Calculated properties

Calculations on ScTaSbP (space group P-6m2) (P-6m2 ordered phase, 30% dissimilar pairs) with DFT (PBEsol) yield a lattice constant a of 3.662 Å, a lattice constant c of 13.25 Å, a density of 8.171 g/cm³ and a mean distance to the nearest neighbour of 2.594 Å. With DFT (PBE), we obtain for tantalum niobium carbide (TaNbC2) (space group R-3m) a resistivity times mean free path, ρλ (in the basal plane) of 7.517 10⁻¹⁶ Ω m² and a resistivity times mean free path, ρλ (along c) of 8.967 10⁻¹⁶ Ω m². With PET-OMat-S (machine-learned potential), we obtain for intermetallic MnCoNi2 (space group Pmmm) (-2.4% [100] uniaxial strain) a volume of 11 Å³ per atom. With PBE+SOC, we obtain for CsRbH2 (space group P4/mmm) a volume of 31 Å³ per atom. Calculations on TiSiO4 (space group I-4) with rigid-ion Morse (force field) yield an elastic constant C44 of 52.82 GPa, a Poisson's ratio (Hill average) of 0.357, a longitudinal speed of sound in a polycrystal of 8.936 km/s, a transverse speed of sound in a polycrystal of 4.216 km/s and an elastic Debye temperature of 520.3 K. Calculations on lithium bismuth vanadium oxide (LiBiV2O7) (space group C2) (+1.6% [001] uniaxial strain) with B3LYP yield a computed smallest direct gap of 3.925 eV. Calculations on tantalum niobium oxide (TaNbO5) (space group Pm) (+2% [001] uniaxial strain) with optB88-vdW yield an energy relative to the unstrained cell of 0.540 meV/atom and a uniaxial stress, positive in tension of 1.221 GPa. Calculations on magnesium zinc selenide (MgZnSe2) (space group Cm) with r2SCAN meta-GGA yield a shortest distance from Zn to its first shell of neighbours of 2.447 Å and a longest distance from Zn to its first shell of neighbours of 2.474 Å. With DFT (PBEsol), we obtain for scandium indium gallium oxide (Sc2InGaO6) (space group R3) (biaxial ε∥ = -0.75%, (0001) plane) a volume of 11 Å³ per atom. Calculations on a sheet of PtSe2 (+1% uniaxial strain in its plane, at right angles to a shortest lattice vector) with DFT (PBEsol) yield an energy relative to the unstrained cell of 0.786 meV/atom and a uniaxial stress, positive in tension of 0.718 N/m. Calculations on Nb6As5P (space group C2) with DFT (PBEsol) yield a bulk modulus of 182 GPa. Calculations on W3MoCrN5 (space group P3m1) (+1% uniaxial strain along [0001], other dimensions held) with DFT (PBEsol) (remark: doubtful) yield a largest spin moment on one atom of 0.565 μB. Calculations on In3GaTe2Se2 (space group P3m1) (-1.5% [1-100] uniaxial strain) with PBE+D3(BJ) yield a lowest optical phonon at the zone centre (negative if imaginary) of 18.02 cm⁻¹. With PET-MAD-S 1.6 (machine-learned potential), we obtain for SnSi2Ge3 (space group Cc) (biaxial ε∥ = -1.5%, (001) plane) an energy relative to the unstrained cell of 5.000 meV/atom and a mean in-plane stress, positive in tension of -2.361 GPa. With PBE+D3, we obtain for wurtzite InP (biaxial ε∥ = -1%, (11-20) plane) a hole mass (harmonic mean over directions) of 0.164 m_e. Measurements on InP (P63mc) find a hole mass of 0.25 m_e (nanostructure, in the basal plane, magneto-photoluminescence up to 29 T). Calculations on Eu2STe (space group P4/mmm) with CHGNet 0.3.0 (machine-learned potential) yield a lowest optical phonon at the zone centre (negative if imaginary) of 31.62 cm⁻¹.